Computed values

crystal	symmetry	system	functional	remark	result	observed
Y3Cu4Ge4	Immm, No. 71	-	r2SCAN	-	crystallographic density Dx 7.00 g/cc; decomposition energy (negative if stable) -21 meV atom⁻¹; cohesive energy 4.64 eV per atom; DOS(EF) 0.19 per eV per atom	-
Hg24Zn7RhSe32	I-42m	-	r²SCAN+rVV10	-	incompressibility 57 GPa	-
(111) ScTl3 surface	Pm-3m, No. 221	-	r2SCAN	on (111), with the saddle 0.01 eV below the gas	dissociative adsorption barrier of gas-phase H2O (r2SCAN) 0.00 eV	-
Cu2NiF9	P321	-	r2SCAN	-	G 37 GPa; Young's modulus 81 GPa	-
(021) YNiIn2 surface	Cmcm, No. 63	NSP calculation	r2SCAN	-	surface formation energy 1.2 J m⁻²	-
Sr17MgCu18P18	P-3m1, No. 164	-	HSE06	-	net magnetic moment μ 0.0 μB per atom	-
antiperovskite Pr3InN	Pm-3m	-	r2SCAN	-	incompressibility 78 GPa	-
Zn2TiON2	Cmc21	(100) surface	r²SCAN+rVV10	-	IP 5.8 eV	-
calcioaravaipaite (Ca2PbAlF9)	-	-	a hybrid's calculation of manganese's light (HSE06 ΔSCF on r²SCAN+U's structure, scaled to measurement)	-	Mn²⁺ emission energy 2.431 eV	-
HfCuSiAs	P4/nmm, No. 129	-	r2SCAN	-	net magnetic moment μ 0.0 μB per atom	-
Ba2VO4	P21/c	-	r2SCAN	the magnetic order is undecided	largest site-resolved magnetic moment 0.67 μ_B; μ_0M_s 0.10 T; energy of the lowest non-ferromagnetic order relative to the ferromagnetic state 0.0 meV per magnetic atom	-
(017) Ca2LaGe4 surface	Immm, No. 71	-	r2SCAN	-	vacuum work function 3.3 eV	-
CsNdCuTe3	Cmcm	(100) surface	r2SCAN	-	surface formation energy 0.2 J m⁻²	-
Ba2InI	Cmcm, No. 63	-	r²SCAN+rVV10	-	volume 42 Å^3/atom	-
AgAl3Sb2Te2	P-4m2, No. 115	-	r2SCAN	-	crystallographic density Dx 4.74 g/cc; decomposition energy (negative if stable) 15 meV atom⁻¹; cohesive energy 3.24 eV per atom	-
Sr3CaTi4O12	P4/mmm, No. 123	-	r²SCAN, harmonic	-	softest optical mode frequency at the Γ point (r2SCAN, negative for an unstable mode) -117 cm-1; ω_max(Γ) (r2SCAN, no LO-TO splitting) 830 cm-1; lowest cell-doubling phonon frequency (r2SCAN, negative if imaginary) -143 cm-1; largest-magnitude imaginary frequency in the r2SCAN phonon spectrum (shown as negative, 0 if none) -143 cm-1; highest phonon frequency calculated with r2SCAN 866 cm-1	-
Al2AsP	P-4m2, No. 115	H_i defect	r²SCAN, against HSE06's band edges	-	donor ionisation energy (EC − ED) 0.77 eV; trap depth of the deepest defect level, relative to the nearest band edge 0.77 eV; EA − EV 1.15 eV; E_f(H_i⁺, EF = E_VBM) 0.90 eV	-
rubidium cadmium tribromide (RbCdBr3)	Pnma, No. 62	(011) surface plane	HSE06, as a correction to r²SCAN	about 0.3 eV less on a face of like energy	electron affinity χ calculated with HSE06 3.36 eV; HSE06 ionisation potential (IP) for the lowest-energy facet 7.43 eV	-
MgTi4N2	Cmcm, No. 63	-	r2SCAN	-	G 99 GPa; Young's modulus 245 GPa	-
BaTm2Te4	Pnma	(001) surface	r2SCAN	-	surface formation energy 0.5 J m⁻²	-
Sc3Cu4Ge4	Immm, No. 71	-	r²SCAN+rVV10	-	calculated E_gap 0.0 eV	-
K3Tl3SnO8	R-3m, No. 166	-	r2SCAN	-	calculated E_gap 1.4 eV	-
Ag3InF6	P2_1/c, No. 14	-	r2SCAN	-	volume 15 Å^3/atom	-
(01-18) HfZr3N4 surface	R-3m, No. 166	-	the study of adsorption in HSE06 (starting from r²SCAN's structures)	-	E_ads(H) from HSE06 -0.50 eV; E_ads(Cl) from HSE06 -2.52 eV; difference in adsorption energies (H minus Cl) at the HSE06 level 2.02 eV	-
(0001) hcp dysprosium surface	-	-	r2SCAN	-	surface formation energy 1.1 J m⁻²	-
Pb2GeTeSe2	P3m1	(10-13) surface	r²SCAN+rVV10	-	surface formation energy 0.4 J m⁻²	-
In8As7N	F-43m, No. 216	-	r²SCAN+rVV10	-	volume 26 Å^3/atom	-
barium cuprate (BaCuO2)	Cmcm, No. 63	-	r2SCAN	-	incompressibility 88 GPa	BaCuO2 (Im-3m): bulk modulus = 114 GPa
yttrium orthochromite (YCrO3)	Pnma, No. 62	-	HSE06	-	calculated direct gap Eg^dir 4.52 eV	-
Mg3MnTe4	P-4m2, No. 115	-	r2SCAN	-	crystallographic density Dx 3.99 g/cc; decomposition energy (negative if stable) 8 meV atom⁻¹; cohesive energy 3.12 eV per atom	-
CaCoOTe	P63mc	-	HSE06	-	calculated E_gap 2.0 eV	-
Ag24SeS7F8	R3, No. 146	-	HSE06	-	calculated E_gap 1.0 eV	-